{"formula": "MnO", "sg": "P63mc", "case": "on the lattice of CdO", "xc": "LDA", "largest atomic spin magnetic moment [μB]": 4.120, "measured": "unstrained MnO (rock-salt, Fm-3m): ordered moment 4.7 μB (for Mn)"}
{"formula": "Ba2Mg4Ni2ZnCd", "sg": "#99", "xc": "HSEsol", "calculated E_gap [eV]": 0.00}
{"formula": "In7N3Sb2As2", "sg": "#1", "case": "at 2 GPa", "xc": "PET-MAD-S 1.6 (machine-learned potential)", "volume [Å^3/atom]": 22.7}
{"formula": "β-tungsten(VI) oxide", "sg": "#60", "xc": "GGA-PBEsol", "remark": "doubtful", "hole effective mass (harmonic mean over directions) [m_e]": 1.778}
{"formula": "HgCoC4N4Se4", "sg": "#82", "xc": "PBEsol+SOC", "net spin moment [Bohr magnetons per atom]": 0.21}
{"formula": "YSc4InN6", "sg": "#156", "xc": "r²SCAN", "volume [Å^3/atom]": 12.1}
{"formula": "Pb3Ge5Se2Te6", "sg": "#8", "case": "-1% uniaxial strain along [100]", "xc": "LAK", "remark": "doubtful", "hole effective mass (harmonic mean over directions) [m_e]": 0.282}
{"formula": "NbAg5Zn4", "sg": "P4/mmm", "xc": "HSE", "average DOS within approximately ±0.2 eV of the Fermi level [states/eV per atom]": 0.323}
{"formula": "MgIn2SiSn2", "sg": "Ibam", "xc": "r²SCAN", "average DOS within approximately ±0.4 eV of the Fermi level [states/eV per atom]": 0.344}
{"formula": "monoclinic tetrathiafulvalene (C6H4S4)", "case": "at 8 GPa", "xc": "rVV10", "volume [Å^3/atom]": 10.7, "measured": "C6H4S4 (P21/c) at ambient pressure: volume 13.85 Å³/atom (98 K, diffraction)"}
{"formula": "RuPd4IrSi3", "sg": "#38", "xc": "r²SCAN", "average DOS within approximately ±0.2 eV of the Fermi level [states/eV per atom]": 0.526, "arithmetic mean of the Voigt and Reuss shear moduli [GPa]": 62.65, "E_VRH [GPa]": 170.3, "Poisson's ratio νH in the Hill approximation": 0.359, "polycrystalline longitudinal sound velocity [km s⁻¹]": 5.218, "speed of sound (shear waves, polycrystal) [km s⁻¹]": 2.444}
{"formula": "MnCu5", "sg": "Cmmm", "xc": "PBEsol+DMFT", "largest lasting magnetic moment of any d shell in the paramagnetic regime [μB]": 3.530, "instantaneous d-shell moment (maximum over sites) [μB]": 3.660}